First-principles data

## C1 Hf1 N1 Ta1 (P4/mmm, no. 123), on the lattice of TiTaCN
MACE-MPA-0 (machine-learned potential) results
lowest optical phonon frequency at Γ (imaginary shown as negative): 140.8 1/cm

## hexagonal tungsten carbide
PBE+SOC results
DOS within ~0.2 eV of EF: 0.151 states/eV per atom
mean Fermi speed: 4.670 10⁵ m/s

## zinc-blende AlAs (F-43m), +1% biaxial strain in the (111) plane
GFN1-xTB (tight binding) results
atomic volume: 22.0 Å³/atom
experiment: unstrained AlAs (F-43m): volume 22.67 Å³/atom (diffraction)

## W (Im-3m), +2% biaxial strain in the (111) plane, other dimensions held
DFT-PBE results
basal-plane ρλ: 8.743 10⁻¹⁶ Ω m²
ρ0 × λ (∥ c): 8.571 10⁻¹⁶ Ω m²